In3AlSb4 (Cm, No. 8), Si_Sb center (site 7 of 8), 1 out of 16
functional: DFT-r2SCAN
lattice parameter a: 29.87 Å
b-axis lattice constant: 4.520 Å
unit-cell parameter c: 7.883 Å
⟨dNN⟩ (dopant site, 4-fold coordination): 2.591 Å
volume change per atom: -1.548 %

Au5Ag2Cu (C2/m, No. 12), neutral Cu_i center, 32 atoms per supercell
functional: vdW-DF
DOS near EF (about ±0.4 eV): 0.279 states/eV per atom

PtPd3Ag2 (P21/m), (001) surface, 8.4 Å film
functional: r²SCAN+SOC
electron work function: 4.74 eV

FeBi2(101) surface (I4/mcm, No. 140), 4.4 Å thick film
functional: HSE12
remark: doubtful: the result may have an error that comes from the set-up or the analysis
maximum local spin moment: 3.139 μB

CoCu3Al6 (P3m1, No. 156), Hg_Al center (site 6 of 6), 1 out of 18
functional: DFT-HSE06
DOS near EF (about ±0.4 eV): 0.162 states/eV per atom

Hf2ZrC3(110) surface (I4/mmm, No. 139), 9.3 Å thick film
functional: DFT (LDA)
DOS near EF (about ±0.2 eV): 0.171 states/eV per atom

NbCu2 (P63/mmc), neutral Cu vacancy (site 1 of 2), 36-atom cell, Cu-rich
functional: PET-MAD-S 1.6 (machine-learned potential)
defect formation energy: 2.12 eV

RbLiZnO2 (I-4m2, No. 119), Cd_Li center, 1 out of 5
functional: DFT-r2SCAN
remark: doubtful
substitution energy: 4.43 eV

palladium(0001) surface (R-3m, No. 166), 4.5 Å thick film
functional: DFT-HSE06
remark: doubtful: it includes the strain energy of another functional's geometry
surface energy γ: 1.22 J/m2
measured: Pd (fcc, Fm-3m): mean surface energy = 2.1 J/m²

MgCu2-type BaPt2
functional: r²SCAN+rVV10
DOS near EF (about ±0.4 eV): 0.436 states/eV per atom

La6Pd13Zn4 (Im-3m, No. 229), In_Pd center (6-fold site), 1 out of 26
functional: DFT-HSE06
remark: doubtful: it includes the strain energy of another functional's geometry
substitution energy: 1.76 eV

Ga4Se3S (C2/m, No. 12), atomically thin sheet, 3-layer stack
functional: MACE-MPA-0+D3(BJ) (machine-learned potential)
energy of cleavage: 0.34 J/m2

SrCu2SiS4 (I-42m, No. 121)
functional: PET-OMAD-S (machine-learned potential)
elastic constant C44: 24.91 GPa
Poisson's ratio from the Hill-averaged bulk and shear moduli: 0.346
aggregate compressional wave velocity VP: 4.747 km s⁻¹
aggregate shear-wave velocity VS: 2.304 km s⁻¹
ΘD (elastic): 288.1 K

MgZr3N (Pm-3m), Bi substituting for Zr, 1 in 24
functional: DFT-HSE06
DOS near EF (about ±0.4 eV): 0.457 states/eV per atom

Mg3RhPt2 (P-3m1, No. 164)
functional: DFT-PBEsol
DOS near EF (about ±0.4 eV): 0.244 states/eV per atom
modulus of rigidity (Hill average): 65.58 GPa
E_Hill: 169.2 GPa
elastic constant C11: 235.7 GPa
elastic constant C12: 91.61 GPa
elastic constant C13: 75.06 GPa

SnGaF5 (C2/c, No. 15), Au_Sn center, 1 out of 4
functional: AM05
remark: doubtful: it includes the strain energy of another functional's geometry
substitution energy: 5.00 eV

Ir3RhAl4 (I4/mmm), (100) surface, 4.2 Å film
functional: HSE12
theoretical energy gap: 0.00 eV

MgPdGa (P-62m, No. 189)
functional: DFT-r2SCAN
lattice parameter a: 7.382 Å
unit-cell parameter c: 3.081 Å
ρ: 6.866 g/cm^3
mean distance to the closest neighbouring atom: 2.682 Å
mean separation ⟨d⟩ between palladium and its 11 closest neighbors: 2.783 Å

Zr3Ta5C8 (C2/m, No. 12), neutral V_Ta center (site 1 of 3), 48 atoms per supercell
functional: DFT-HSE06
DOS near EF (about ±0.4 eV): 0.210 states/eV per atom

Cu3GaAl2Se6 (C2, No. 5)
functional: PET-OMAD-S (machine-learned potential)
enthalpy of formation: -0.55 eV atom⁻¹

RuPt2(001) surface (I4/mmm, No. 139), 11.7 Å thick film
functional: optB88-vdW
electron work function: 5.38 eV

delafossite ScCuO2 (R-3m, No. 166), Ta_Cu center, 1 out of 7
functional: MS-PBEl
remark: doubtful
theoretical largest energy gap near the Fermi level: 0.471 eV
measured: undoped ScCuO2 (3-layer polytype, R-3m): optical gap = 3.88 eV (powder, UV-vis absorption spectra)

NaSe (P63/mmc), (11-20) surface, 4.7 Å film
functional: GW (G0W0 from r²SCAN)
theoretical minimum vertical band gap: 3.795 eV

MgScAlO4 (Imma, No. 74), neutral F_i center, 28 atoms per supercell
functional: DFT (LDA)
total magnetization of the cell: 1 μB
maximum local spin moment: 0.299 μB